Simulation summary

When tetragonal Ba₃TiO₅ (I4/mcm) is calculated with LDA, the calculated direct band gap is 2.622 eV.

We ran LDA on cubic NiSc (Pm3̄m) (+1.5% biaxial strain in the (001) plane) and found that its V/N is 14.8 Å3/atom. In the lab, unstrained NiSc (Pm-3m) shows a volume of 15.94 Å³/atom (diffraction).